{"formula": "trigonal Sn2TiMo2S10", "sg": "P-3m1", "xc": "rVV10", "D_calc [g/cm^3]": 4.264, "mean nearest-neighbour (NN) spacing [Å]": 2.514, "lattice parameter a [Å]": 3.513, "unit-cell edge length c [Å]": 29.06, "mean distance between the titanium site and the 6 closest atoms [Å]": 2.462}
{"formula": "rhombohedral YLuO3", "sg": "R32", "xc": "WC", "remark": "doubtful", "hole effective mass (harmonic mean over directions) [m_e]": 1.654}
{"formula": "tetragonal Mn2ZnAl", "sg": "P4/mmm", "case": "-0.8% uniaxial strain along [001]", "xc": "PBEsol", "V/N [A^3/atom]": 12.7}
{"formula": "monoclinic Pb3Nb2O8", "sg": "C2", "xc": "PBEsol", "V/N [A^3/atom]": 15.7}
{"formula": "orthorhombic Ti2CoNi3Si6", "sg": "Amm2", "case": "+3% uniaxial strain along [001]", "xc": "PBEsol", "largest Ni–ligand distance in the first coordination shell [Å]": 2.471, "mean strain normal to the load axis [%]": -1.020}
{"formula": "orthorhombic Li2In3Sn2Pb", "sg": "Pmmm", "case": "+0.75% biaxial strain in the (001) plane", "xc": "PBE", "largest Pb–ligand distance in the first coordination shell [Å]": 3.350, "out-of-plane strain ε⊥ for the (001) orientation [%]": -1.132}
{"formula": "CsPbBr2Cl", "sg": "P4/mmm", "case": "-1.6% biaxial strain in the (100) plane", "xc": "WC", "theoretical direct gap Eg,dir [eV]": 1.317, "lab value": "unstrained CsPbBr2Cl (alloy, Pnma): band gap = 2.59 eV"}
{"formula": "xenotime YPO4", "sg": "I4_1/amd", "xc": "PBEsol", "V/N [A^3/atom]": 11.9, "lab value": "volume = 11.94 Å³/atom (diffraction)"}
{"formula": "monoclinic Cd2Hg2STe3", "sg": "Pm", "case": "+2.4% biaxial strain in the (100) plane", "xc": "PET-OMAD-S+D3(BJ) (machine-learned potential)", "V/N [A^3/atom]": 31.0}
{"formula": "hexagonal YFe5", "sg": "P6/mmm", "case": "-3% biaxial strain in the (0001) plane", "xc": "r2SCAN", "average DOS within approximately ±0.2 eV of the Fermi level [states/eV per atom]": 0.666, "spin polarisation in the vicinity of the Fermi level [%]": -3.06, "largest local spin magnetic moment μ_spin [μB]": 2.453}
{"formula": "tetragonal CdFeO2", "sg": "P4/mmm", "xc": "PBEsol", "V/N [A^3/atom]": 11.5}
{"formula": "monoclinic ordered Ge0.4Si0.6", "sg": "C2/m", "case": "-1% biaxial strain in the (001) plane", "xc": "TASK", "theoretical direct gap Eg,dir [eV]": 1.399}
{"formula": "Cd3S2Te", "sg": "I-4m2", "xc": "PBE", "elastic stiffness coefficient c33 [GPa]": 55.94, "elastic stiffness coefficient c44 [GPa]": 20.67, "νH": 0.349, "aggregate compressional wave velocity VP [km s⁻¹]": 3.640, "polycrystalline transverse sound velocity [km s⁻¹]": 1.752, "θD from the mean sound velocity [K]": 190.5}
{"formula": "hexagonal Y3TiO6", "sg": "P-62m", "xc": "SCAN", "total magnetic moment per atom [μB per atom]": 0.08}
{"formula": "trigonal MoSiC2", "sg": "P3m1", "case": "at 16 GPa", "xc": "PET-MAD-S 1.6 (machine-learned potential)", "V/N [A^3/atom]": 10.7}
{"formula": "trigonal ordered In0.5Ga0.5P", "sg": "P3m1", "xc": "PET-MAD-S 1.6 (machine-learned potential)", "V/N [A^3/atom]": 23.0}
{"formula": "hexagonal LuPtSn", "sg": "P-62m", "case": "+3% biaxial strain in the (0001) plane, other dimensions held", "xc": "PBE", "average DOS within approximately ±0.2 eV of the Fermi level [states/eV per atom]": 0.397, "E_strained − E_unstrained [meV/atom]": 27.10, "average in-plane normal stress (+ tensile, − compressive) [GPa]": 6.358}
{"formula": "orthorhombic Ta2TiSi6", "sg": "C222", "xc": "PBE", "V/N [A^3/atom]": 14.5}
{"formula": "NbN", "sg": "Fm-3m", "case": "at 9 GPa", "xc": "WC", "DOS(EF) [states/eV per atom]": 0.449, "⟨vF⟩ [10⁵ m/s]": 8.808}
{"formula": "cubic ScMg3", "sg": "Pm-3m", "xc": "PBEsol", "elastic stiffness coefficient c44 [GPa]": 44.96, "νH": 0.334}
{"formula": "Au4In2Pd3Sb3", "sg": "P3m1", "xc": "MACE-MPA-0 (machine-learned potential)", "lowest ω_opt(Γ) (< 0 if imaginary) [cm-1]": 11.60}
{"formula": "cubic ordered Mg0.75Zn0.25Se", "sg": "Pm-3m", "xc": "PBE", "Hill shear modulus [GPa]": 39.35, "aggregate Young's modulus Y (VRH) [GPa]": 97.76, "elastic stiffness coefficient c11 [GPa]": 114.1, "elastic stiffness coefficient c12 [GPa]": 37.74, "elastic stiffness coefficient c44 [GPa]": 40.15, "νH": 0.242}
{"formula": "trigonal ZrWAlC", "sg": "P-3m1", "case": "P3m1 order with 0% unlike pairs", "xc": "PBE", "average DOS within approximately ±0.4 eV of the Fermi level [states/eV per atom]": 0.378}
{"formula": "ordered W0.5Mo0.5Te2", "case": "2D slab, +2.4% biaxial strain in its plane", "xc": "CHGNet 0.3.0 (machine-learned potential)", "E_strained − E_unstrained [meV/atom]": 7.526, "average in-plane stress σ2D (+ tensile, − compressive) [N/m]": 1.194}